DFT results

formula  symmetry  system  experiment  theory  result
BP  Fmm2  -  BP (F-43m): volume 11.68 Å³/atom (diffraction)  DFT (LDA)  atomic volume 16 Å³ per atom
Ba2TiSnO6  P4mm, no. 99  biaxially strained by -0.5% in the (001) plane  -  DFT-PBE  ΔE vs. the undeformed cell 0.706 meV per atom; ⟨σ_∥⟩ (tension positive) -1.433 GPa
rock-salt MgS  -  -  -  PBE+SOC  ν (Hill average) 0.217; speed of sound (longitudinal, polycrystalline) 7.413 km s⁻¹; polycrystalline transverse sound velocity 4.458 km s⁻¹; Debye characteristic temperature from elastic data 562.1 K
NbMoAl10  R-3, no. 148  -  -  PET-OMat-S (machine-learned potential)  atomic volume 16 Å³ per atom
chalcopyrite MgSiAs2  I-42d, no. 122  -  -  DFT-PBEsol  bulk elastic modulus 63 GPa
CuBr2  C2/m, no. 12  biaxially strained by +0.8% in the (001) plane  unstrained CuBr2 (C2/m): volume 25.58 Å³/atom (293 K, diffraction)  r2SCAN+D3(BJ)  atomic volume 25 Å³ per atom
Mn3Fe4Co  C2/m  +2% uniaxial strain along [100]  -  MEAM (force field)  ΔE vs. the undeformed cell 2.623 meV per atom; axial stress under uniaxial loading (tensile positive) 3.616 GPa
InAlO3  R-3c, no. 167  -  -  GW (G₀W₀@PBE)  theoretical direct gap E_g,dir 3.659 eV
ordered Hf0.5Ti0.5O2  Pc, no. 7  biaxially strained by -0.8% in the (001) plane  Hf0.5Ti0.5O2 (orthorhombic, Pbcn): optical gap 3.42 eV (film, as deposited, indirect allowed transition, XPS Hf:Ti 0.48:0.52, optical absorption)  DFT-PBEsol  theoretical band gap E_g 3.0 eV
ordered Al0.25In0.25Ga0.5Sb  P-4m2, no. 115  biaxially strained by -0.5% in the (100) plane  -  AM05  ΔE vs. the undeformed cell 0.495 meV per atom; ⟨σ_∥⟩ (tension positive) -0.523 GPa
ordered Mg0.5Zn0.5SnO3  R3, no. 146  cell parameters taken from MgZnGe2O6  -  DFT (LDA)  average nearest-neighbor distance 1.914 Å; avg. NN distance at the Sn site (6 neighbors) 1.998 Å
NbMoCo2  Cmmm  -  -  DFT (LDA)  atomic volume 13 Å³ per atom
MnSSe  -  sheet  -  MS2  net spin moment 1.0 Bohr magnetons per atom
ordered Ge0.5Si0.5O2  I41md, no. 109  biaxially strained by +1% in the (001) plane  -  DFT-PBEsol  a-axis length 6.157 Å; c-axis length 5.546 Å; density ρ 5.204 g cm⁻³; average nearest-neighbor distance 1.789 Å; shortest center-to-vertex distance in the Ge coordination polyhedron 1.868 Å; maximum first-shell bond length around germanium 1.903 Å
Ti2CoPtSi2  P21/m, no. 11  uniaxial [100] strain of +2.4%  -  DFT-PBEsol  a-axis length 6.334 Å; length of lattice vector b 3.679 Å; c-axis length 7.061 Å; density ρ 8.194 g cm⁻³; average nearest-neighbor distance 2.386 Å; shortest center-to-vertex distance in the Si coordination polyhedron 2.234 Å
ScGe2SbSe5  P3m1  -  -  DFT-PBE  theoretical band gap E_g 0.6 eV